First-principles data

| compound | symmetry | case | lab value | functional | remark | result |
|---|---|---|---|---|---|---|
| O₃Tl₂V | Pm, monoclinic | temperature: 300 | - | Boltzmann equation in PET-OMat, on a structure that the potential relaxed and DFT didn't | without scattering by spins | average phonon thermal conductivity at 300 K from Boltzmann transport with an ML potential 0.86 W/mK; BTE-calculated κ_latt in the direction of easiest heat flow at 300 K (ML interatomic potential) 1.17 W/mK; lattice thermal conductivity along the least conductive direction at 300 K (BTE, machine-learned potential) 0.63 W/mK; κph anisotropy ratio (max/min, 300 K, MLFF + BTE) 1.87; κL,avg (300 K, isotopically pure, BTE, MLIP) 0.86 W/mK; κL along a at 300 K (MLIP, BTE) 0.71 W/mK |
| orthorhombic strontium orthosilicate | - | - | - | DFT-r2SCAN | - | cell volume per atom 13.9 Å³/atom |
| C₂InY₃ | Pmmn, orthorhombic | - | - | DFT-r2SCAN | - | shear modulus 30 GPa; Young's modulus E 78 GPa |
| Ga₂Se₅ | Pnn2, orthorhombic | - | - | r²SCAN+rVV10 | - | bulk modulus 29 GPa |
| K₂MgO₇V₂ | P4₂/mnm, tetragonal | - | - | r²SCAN+U | - | bulk modulus 40 GPa |
| B₂HfO₅ | Pmn2₁, orthorhombic | - | - | DFT-r2SCAN | - | heat of formation -2.94 eV/atom |
| ordered SnSe₀.₂S₀.₈ | Ama2, orthorhombic | - | - | DFT-r2SCAN | - | heat of formation -0.46 eV/atom |
| Li₆S₅Sn₄ | C2/m, monoclinic | (510) face | - | r²SCAN+rVV10 | - | surface energy 0.43 J/m^2 |
| MgO₆W₂ | P4₂/mnm, tetragonal | - | - | DFT-r2SCAN | - | bulk modulus 209 GPa |
| O₉P₂Sb₂Tl₂ | P2₁/c, monoclinic | (012) face | - | DFT-PBEsol | - | surface energy 0.17 J/m^2 |
| Mo₃Re₂Tc₃Zr₄ | P6̄m2, hexagonal | - | - | DFT-r2SCAN | - | density ρ 10.38 g/cm^3; energy relative to competing phases 44 meV atom⁻¹; cohesion energy 6.36 eV/atom; DOS at the Fermi level 1.07 per eV per atom |
| O₂PbTh₂ | I4/mmm, tetragonal | - | - | r²SCAN, with independent particles | - | extinction coefficient k of the film at 365 nm 2.17; film n at 365 nm 2.53 |
| NaSbSnZn | P2₁, monoclinic | - | - | DFT-HSE06 | - | calculated energy band gap 0.53 eV |
| lithium nitrate | R3̄c, rhombohedral | - | density = 2.38 g/cm³ (given as specific gravity) | rev-vdW-DF2 | - | density ρ 2.39 g/cm^3; energy relative to competing phases -267 meV atom⁻¹ |
| BeTe₂Zn | I4̄2d, tetragonal | temperature: 300 | - | r²SCAN+rVV10 | - | lattice contribution to the thermal conductivity at 300 K, maximized over direction (Boltzmann equation, r2SCAN functional) 17.22 W/mK; isotopically pure average lattice thermal conductivity at 300 K (r2SCAN, BTE) 17.78 W/mK; Γ_4ph/Γ_total of heat-carrying phonons at 300 K (r2SCAN, BTE) 10.0 %; r2SCAN BTE mean free path Λ50 at 50% thermal conductivity accumulation at 300 K 201.7 nm; lattice thermal conductivity along the a axis at 300 K from the Boltzmann transport equation with r2SCAN 17.22 W/mK; component of the lattice thermal conductivity tensor along b at 300 K (DFT-r2SCAN, BTE) 17.22 W/mK |
| NdPrTe₂ | P4/mmm, tetragonal | - | - | r²SCAN+rVV10 | 4f moments left out | net magnetic moment μ 0.00 μ_B/atom |
| AcNbO₆Zr | P3̄1c, trigonal | gap: HSE06, wavelength: 589, thickness: 500 | - | r²SCAN with independent particles and HSE06's gap, where absorption reaches 1 per μm | by direct transitions alone, 0.24 eV above the indirect gap | absorption onset (α = 1 μm⁻¹) 5.66 eV |
| Hf₂O₆Ti | Pbcn, orthorhombic | - | - | DFT-r2SCAN | - | density ρ 8.04 g/cm^3; energy relative to competing phases 37 meV atom⁻¹ |
| Be₅CuRe₈ | P4/mmm, tetragonal | - | - | DFT-r2SCAN | - | shear modulus 116 GPa; Young's modulus E 301 GPa |
| N₂O₅Zr₄ | C2/c, monoclinic | - | - | DFT-r2SCAN | - | shear modulus 97.4 GPa; Young's modulus E 255 GPa |
| Ge₃V₅ | I4/mcm, tetragonal | - | formation enthalpy = -331.8 kJ/mol (tetragonal, 298 K) | DFT-r2SCAN | - | heat of formation -0.42 eV/atom |
| HfZn5 | F-43m | - | - | DFT-r2SCAN | - | calculated energy band gap 0.00 eV |
| AlCaN₃Ti | P2₁, monoclinic | (201̄) face | - | DFT-r2SCAN | - | surface energy 1.74 J/m^2 |
| BiLa₂O₁₂V₃ | C2/c, monoclinic | temperature: 300 | - | DFT-HSE06 | - | phonon thermal conductivity in the direction of highest conductivity at 300 K from HSE06 Boltzmann transport calculations 1.88 W/mK; average isotopically pure lattice thermal conductivity at 300 K (BTE, HSE06) 1.50 W/mK; τ_4ph⁻¹/τ_tot⁻¹ for heat-carrying phonons at T = 300 K (HSE06, Boltzmann equation) 14.0 %; Λ50 at 300 K (phonon BTE, HSE06) 3.2 nm; κph(300 K) along a from HSE06 Boltzmann transport calculations 1.86 W/mK; κL along b at 300 K (BTE, HSE06) 1.23 W/mK |
| CdAl2SiP4 | I-42m | - | - | r²SCAN+rVV10 | - | density ρ 3.19 g/cm^3; energy relative to competing phases 2 meV atom⁻¹; cohesion energy 3.98 eV/atom |
| PbNiMn2O6 | R-3 | - | - | r²SCANh | - | calculated smallest direct band-gap energy Eg,dir 3.13 eV; density ρ 6.19 g/cm^3; energy relative to competing phases 12 meV atom⁻¹ |
| Co3Te4I2 | P-3m1 | - | - | r²SCAN+D4 | - | density ρ 7.13 g/cm^3; energy relative to competing phases 98 meV atom⁻¹; DOS at the Fermi level 0.36 per eV per atom |
| F₆PdPt | R3̄, rhombohedral | - | volume = 13.11 Å³/atom (diffraction) | DFT-r2SCAN | - | cell volume per atom 13.1 Å³/atom |
| Fe₄Mn₃Si₃TiV | P3m1, trigonal | - | - | DFT-r2SCAN | - | heat of formation -0.38 eV/atom |
| SrAl2O4 | C2 | - | SrAl2O4 (P21): optical gap = 6.5 eV (onset of fundamental absorption in VUV spectra) | DFT-HSE06 | - | calculated energy band gap 5.97 eV |
| BaISi | I4̄2m, tetragonal | - | - | DFT-r2SCAN | - | heat of formation -1.23 eV/atom |
| MgN₂Ta | R3̄m, rhombohedral | - | - | DFT-r2SCAN | - | bulk modulus 236 GPa |